DFT results

Calculations on a freestanding sheet of PtHf$_{2}$S$_{5}$Se (uniaxial ΔL/L$_{0}$ = -1% along the in-plane direction orthogonal to a shortest lattice vector) with DFT (PBE) yield a strain energy of 0.668 meV/atom and a 2D uniaxial stress σ (positive in tension) of -0.523 N/m. With PET-MAD-S 1.6 (machine-learned potential), we obtain for rock-salt titanium nitride (+2% equibiaxial strain in (001)) a lowest q = 0 optical phonon frequency ν$_{opt}$ (minus sign if imaginary) of 480.9 cm⁻¹. With DFT (PBEsol), we obtain for MnCoNi2 in C2/m a DOS near E$_{F}$ (about ±0.2 eV) of 1.466 states/eV per atom, a mean Fermi velocity ⟨v$_{F}$⟩ of 2.246 10⁵ m/s, a spin polarisation near the Fermi level of -24.17 % and a largest atomic spin magnetic moment of 0.831 μ_B. Calculations on Pt$_{2}$Co$_{3}$Fe$_{5}$ in P4/mmm with PET-OMat-S (machine-learned potential) yield an atomic volume of 12.5 Å^3/atom. Calculations on Ta2Se5 in I4/mmm with DFT (PBEsol) yield an atomic volume of 39.0 Å^3/atom. With DFT (PBE), we obtain for Cd6SSe5 in P2/m an atomic volume of 23.3 Å^3/atom. Calculations on Al$_{8}$CuPtIr$_{2}$ in C222 with MACE-MPA-0 (machine-learned potential) yield an atomic volume of 15.7 Å^3/atom. Calculations on cobalt bromide in P$\bar{3}$m1 with DFT-LDA yield a largest atomic spin magnetic moment of 2.225 μ_B. As measured, it has an ordered moment of 2.8 μB (for Co, neutron diffraction). With DFT-LDA, we obtain for zinc-blende hafnium nitride (P = 5 GPa) (remark: doubtful: it includes the strain energy of another functional's geometry) a H − H(P63/mmc) of 454.6 meV/atom. Calculations on CdAgLi$_{2}$ in F$\bar{4}$3m with PBEsol+D3(BJ) yield a DOS near E$_{F}$ (about ±0.2 eV) of 0.347 states/eV per atom, a mean Fermi velocity ⟨v$_{F}$⟩ of 9.579 10⁵ m/s, a shear modulus (VRH average) of 13.75 GPa, a Young's modulus (Voigt–Reuss–Hill average) of 38.26 GPa, a second-order elastic constant C$_{11}$ of 61.54 GPa and a second-order elastic constant C$_{12}$ of 57.21 GPa. Calculations on Co$_{7}$AgO$_{8}$ in R$\bar{3}$m (ε = +3% along [0001], all other strain components zero) with DFT (PBE) yield an average distance from each atom to its closest neighbor of 2.031 Å, a minimum first-shell coordination distance d$_{min}$ of Ag of 2.411 Å and a longest Ag–neighbour distance in the first coordination sphere of 2.411 Å. Calculations on TaCr in Cmmm (in the GaTa lattice) with DFT (PBE) yield a lowest q = 0 optical phonon frequency ν$_{opt}$ (minus sign if imaginary) of 147.8 cm⁻¹. With PBE+D4, we obtain for HgCdSTe in Pmm2 (+1% equibiaxial strain in (001)) an atomic volume of 30.4 Å^3/atom. With PBEsol+D3(BJ), we obtain for Cd$_{8}$S$_{7}$Se in P3m1 an atomic volume of 24.8 Å^3/atom. With CHGNet 0.3.0 (machine-learned potential), we obtain for inverse Heusler Mn2CoGe in F-43m an atomic volume of 11.8 Å^3/atom. Calculations on PtZrS$_{4}$ in P2/m (-2% equibiaxial strain in (100)) with PBE+D3(BJ) yield a strain energy of 7.724 meV/atom and an avg. in-plane stress (+ = tension) of -3.038 GPa. Calculations on Ga$_{2}$InYO$_{6}$ in P$\bar{3}$m1 (+3% equibiaxial strain in (0001)) with HSE06@PBE yield a calculated E$_{g}$ (direct) of 3.609 eV. With DFT (PBE), we obtain for Ag$_{2}$FI in R$\bar{3}$m an atomic volume of 20.7 Å^3/atom. Calculations on fcc rhodium metal with DFT (PBE) yield a bulk modulus K of 258 GPa. As measured, Rh (Fm-3m) has a bulk modulus of 271 GPa (fcc). With PET-OMAD-S+D3(BJ) (machine-learned potential), we obtain for Ge$_{5}$SiN$_{8}$ in R$\bar{3}$m (ε = -3.6% along [1$\bar{1}$00], all other strain components zero) a strain energy of 21.78 meV/atom and a stress along the uniaxial loading direction (positive for tension) of -21.16 GPa. Calculations on Hf$_{2}$CS MAX phase with r2SCAN meta-GGA yield an atomic volume of 14.8 Å^3/atom. With SevenNet-l3i5 (machine-learned potential), we obtain for BiZrCaKO$_{6}$ in F$\bar{4}$3m an atomic volume of 14.8 Å^3/atom. With DFT (PBE), we obtain for BiHg$_{2}$Cl in R3m a ρ of 7.021 g/cm3, an average distance from each atom to its closest neighbor of 2.886 Å, a lattice parameter a of 4.970 Å, a unit-cell parameter c of 21.42 Å and an average distance from the Bi site to its 4 nearest neighbors of 2.860 Å. Calculations on In$_{2}$SbAs in P$\bar{4}$m2 (+3% equibiaxial strain in (001)) with DFT (PBEsol) (remark: doubtful) yield a strain energy of 9.347 meV/atom.